DFT results

| formula | space group | theory | calculated band gap [eV] | measured |
|---|---|---|---|---|
| GdB2O4F | P2_1/c, #14 | DFT-HSE06 | 6.93 | - |
| MgTe | F-43m | DFT-r2SCAN | 3.09 | band gap = 3.4 eV (zincblende, direct, low temperature) |
| Ga15PtSe40 | P1, #1 | r²SCAN+rVV10 | 0.61 | - |
| NbZn | Fd-3m | DFT-r2SCAN | 0.00 | - |
| Ba3MgSb2O9 | P63/mmc | G0W0 with spin-orbit coupling | 5.53 | - |
| Pt8Sr8PoTe7O48 | P312, #149 | r²SCANh | 2.74 | - |
| PdRh24Co23As24 | Pm, #6 | DFT-r2SCAN | 0.00 | - |
| Sn12CoPb3Te16 | R3m, #160 | r²SCAN+rVV10 | 0.00 | - |
| Ga2SrB2O7 | Cmcm, #63 | DFT-HSE06 | 5.99 | - |
| NaNb2O8As | P2_1/c, #14 | G0W0 with spin-orbit coupling | 4.92 | - |
| Pb3TiO6 | Cmc21 | DFT-r2SCAN | 1.37 | - |
| Zn3Zr3N | Fd-3m, #227 | DFT-HSE06 | 0.00 | - |
| LiUO5B | P2_1/c, #14 | DFT-HSE06 | 3.98 | - |
| lithium gallium diselenide (LiGaSe2) | Pna2_1, #33 | DD-r²SCANH with spin-orbit coupling | 3.68 | band gap = 3.66 eV (at 80 K, from the optical absorption edge, on a single crystal) |
| chalcopyrite SnMgP2 | - | evGW0 | 2.39 | - |
| Ag2HgSnSe2S2 | C2 | DFT-HSE06 | 0.70 | - |
| barium fluorozirconate (BaZrF6) | Cmme, #67 | DFT-HSE06 | 8.72 | - |
| Be8MoGe4Si3P16 | I-4, #82 | DFT-HSE06 | 1.00 | - |
| orthorhombic bismuth metasilicate | Cmc2_1, #36 | DD-r²SCANH with spin-orbit coupling | 4.48 | - |
| Mg12CdZn23O36 | Cm | r²SCANh | 2.81 | - |
| Hf5ScN3 | C2/m, #12 | DFT-r2SCAN | 0.00 | - |
| Mg3Ta2O8 | C2/c | DD-r²SCANH with spin-orbit coupling | 7.71 | - |
| Mg2TeSe | R3m, #160 | HSE06+D3 | 2.75 | - |
| TlAlTe2 | I4/mcm | DFT-HSE06 | 1.01 | - |